Au$_6$O$_7$Si$_2$ [C2/m] by r²SCAN -> first-shell ⟨d⟩ at the Au site 2.359 angstrom
As$_2$BaMnO$_2$SrZn$_2$ [I4mm], ε$_{biax}$ = -0.5% in the (001) plane by r²SCAN -> ε$_{zz}$ (z normal to the (001) plane) 0.461 %
chalcopyrite CuInS2 [I-42d] by PET-MAD-S 1.6 (machine-learned potential) -> volume per atom 21.2 Å³ per atom [measured: volume 21.04 Å³/atom (diffraction)]
F$_6$LaNaTl$_2$ [I4/m] by HSE -> calculated smallest direct gap 5.143 eV, hole effective mass (harmonic mean over directions) 1.931 m0
Al$_5$Fe [P$\bar{6}$2m] by SCAN+rVV10 (remark: doubtful) -> volume per atom 14.1 Å³ per atom
MgCd4S3Te2 [R3m], -3% uniaxial strain along [0001] by MACE-MPA-0+D3(BJ) (machine-learned potential) -> elastic strain energy 4.151 meV atom⁻¹, uniaxial stress σ (positive in tension) -1.502 GPa
Na2Li2MgZnTe4 [Cm], +3.6% uniaxial strain along [010] by r²SCAN -> calculated energy band gap 1.50 eV
SbAsSe [P4/nmm] by GGA-PBEsol -> D(E) averaged from about 0.2 eV below to about 0.2 eV above E$_F$ 0.344 states/eV per atom
AlLaSeTe [Pm] by PET-MAD-S 1.6 (machine-learned potential) -> E$_f$ -1.36 eV/atom
In4N3P [Cc] by r²SCAN -> E$_f$ -0.06 eV/atom
B$_3$Hf$_2$Nb$_2$ [C2/m], ε$_{biax}$ = +2% in the (001) plane by PET-OMAD-S (machine-learned potential) -> elastic strain energy 11.13 meV atom⁻¹, mean in-plane normal stress in the tension-positive convention 6.250 GPa
Cs$_2$CuF$_6$Rh [Fm$\bar{3}$m] by HSE -> calculated energy band gap 2.50 eV
anatase titanium dioxide [I4$_1$/amd] by Buckingham (force field) -> arithmetic mean of the Voigt and Reuss shear moduli 58.64 GPa, E$_{Hill}$ 158.4 GPa, total-energy difference E − E_Pbcn 89.31 meV atom⁻¹, isotropic Poisson ratio (VRH) 0.350, polycrystalline longitudinal sound velocity 8.080 km s⁻¹, shear sound speed (polycrystalline) 3.878 km s⁻¹ [measured: TiO2 (phase not stated): longitudinal speed of sound 9.26 km/s (298 K); TiO2 (rutile, P42/mnm): shear modulus 112.44 GPa (single crystal, 298 K, Hill average from single-crystal constants, ultrasonic pulse), Young's modulus 283 GPa (ceramic), Poisson's ratio 0.27 (ceramic, fully dense), transverse speed of sound 5.04 km/s]
Ag$_2$HfO$_6$S [Fm$\bar{3}$m], under 10 GPa pressure by LAK -> volume per atom 10.2 Å³ per atom
C$_{12}$H$_{14}$N$_4$O$_2$ [P2$_1$/c], under 4.5 GPa pressure by HSE06+D3 -> distance from carbon to the furthest atom in its first coordination sphere 1.443 angstrom, dilatation ΔV/V -16.22 %
LiNaO$_4$PTl [I$\bar{4}$] by GGA-PBEsol (remark: doubtful) -> hole effective mass (harmonic mean over directions) 1.093 m0